Simulation summary

* HfBaSb2 [R-3m, rhombohedral]: r²SCAN electronic density of states near the Fermi level (within about 0.2 eV) 0.177 states/eV per atom, ⟨v_F⟩ 5.606 10⁵ m/s
* La5Ag [P4/mmm]: optB88-vdW electronic density of states near the Fermi level (within about 0.2 eV) 1.534 states/eV per atom, Voigt–Reuss–Hill shear modulus 14.82 GPa, VRH Young's modulus 38.51 GPa, elastic stiffness coefficient c11 54.69 GPa, elastic stiffness coefficient c12 18.55 GPa, elastic stiffness coefficient c13 26.83 GPa
* GaHfAs [P4/nmm, tetragonal]: r²SCAN bulk resistivity at room temperature 37 micro-ohm cm
* Ir5Pt [P4/mmm]: GGA-PBEsol volume per atom 14 Å3/atom
* Ba2LaNbO6 [R-3]: revTPSS volume per atom 16 Å3/atom; vs experiment: Ba2LaNbO6 (C2/m): volume = 15.61 Å³/atom (300 K, diffraction)
* Al2CaAs2 [R-3m, rhombohedral], in the unit cell of CaIn2As2: GW (G0W0@r2SCAN) calculated bandgap 0.9 eV
* ZnAuZr2 [Pmmm, orthorhombic]: GGA-PBEsol electronic density of states near the Fermi level (within about 0.2 eV) 0.985 states/eV per atom, ⟨v_F⟩ 3.959 10⁵ m/s, directionally averaged bare plasma frequency 5.536 eV, orientation-averaged ρλ product 7.896 10⁻¹⁶ Ω m²
* BiSbS2Br2 [P-1, triclinic]: HSE06+D3(BJ) formation energy -0.7 eV atom⁻¹